First-principles data

TaNb$_{3}$Ni$_{2}$ (Amm2, no. 38), -2.4% (100) biaxial strain / r2SCAN meta-GGA / lattice constant a 3.710 Å / lattice constant b 4.100 Å / lattice constant c 12.03 Å / density 10.47 g/cm³ / mean distance to the nearest neighbour 2.613 Å / shortest distance from Ni to its first shell of neighbours 2.603 Å
AuAsTe (Cm) / r2SCAN+D3(BJ) / lattice constant a 7.909 Å / lattice constant b 6.199 Å / lattice constant c 6.311 Å / density 9.056 g/cm³ / mean distance to the nearest neighbour 2.573 Å / β of the conventional cell 108.7 °
WC-type NbN (P$\bar{6}$m2, no. 187), -3% [11$\bar{2}$0] uniaxial strain / r2SCAN meta-GGA / lattice constant a 2.952 Å / lattice constant c 2.887 Å / density 8.319 g/cm³ / mean distance to the nearest neighbour 2.211 Å / shortest distance from Nb to its first shell of neighbours 2.211 Å / longest distance from Nb to its first shell of neighbours 2.240 Å [expt.: unstrained NbN (P-6m2): a = 2.94, c = 2.79 Å (diffraction); unstrained NbN (δ, cubic, Fm-3m): density = 8.3 g/cm³]
HgTe (F-43m), -1% uniaxial strain along [111] / r2SCAN meta-GGA / lattice constant a 6.565 Å / density 7.706 g/cm³ / mean distance to the nearest neighbour 2.840 Å / shortest distance from Hg to its first shell of neighbours 2.840 Å / longest distance from Hg to its first shell of neighbours 2.844 Å / mean transverse strain 0.295 % [expt.: unstrained HgTe (coloradoite, F-43m): density = 8.07 g/cm³ (natural mineral, specific gravity); unstrained HgTe (sphalerite, F-43m): a = 6.44 Å]
AgCNS (R3m, no. 160), +1% [1$\bar{1}$00] uniaxial strain / r2SCAN meta-GGA / lattice constant a 4.273 Å / lattice constant c 17.41 Å / density 3.029 g/cm³ / mean distance to the nearest neighbour 1.545 Å / shortest distance from S to its first shell of neighbours 1.656 Å / longest distance from S to its first shell of neighbours 1.656 Å [expt.: unstrained AgCNS (C2/c): density = 3.746 g/cm³]
MgZrTeO$_{6}$ (P312, no. 149), +3% (11$\bar{2}$0) biaxial strain / HSE06 hybrid DFT / lattice constant a 5.349 Å / lattice constant c 4.670 Å / density 5.001 g/cm³ / mean distance to the nearest neighbour 1.964 Å / shortest distance from Mg to its first shell of neighbours 2.147 Å / longest distance from Mg to its first shell of neighbours 2.526 Å
α-quartz GeO$_{2}$ (P3$_{1}$21, no. 152), -0.8% [1$\bar{1}$00] uniaxial strain / r2SCAN meta-GGA / lattice constant a 4.962 Å / lattice constant c 5.682 Å / density 4.281 g/cm³ / mean distance to the nearest neighbour 1.742 Å / shortest distance from O to its first shell of neighbours 1.742 Å / longest distance from O to its first shell of neighbours 1.749 Å [expt.: unstrained GeO2 (alpha-quartz type, P3221): a = 4.987, c = 5.652 Å (300 K, diffraction); unstrained GeO2 (hexagonal, α-quartz type, P3121): density = 4.228 g/cm³]
LiAgPb$_{2}$I$_{6}$ (R3, no. 146), 2 GPa / r2SCAN meta-GGA / lattice constant a 7.675 Å / lattice constant c 20.77 Å / density 6.070 g/cm³ / mean distance to the nearest neighbour 2.988 Å / shortest distance from I to its first shell of neighbours 2.900 Å / longest distance from I to its first shell of neighbours 3.206 Å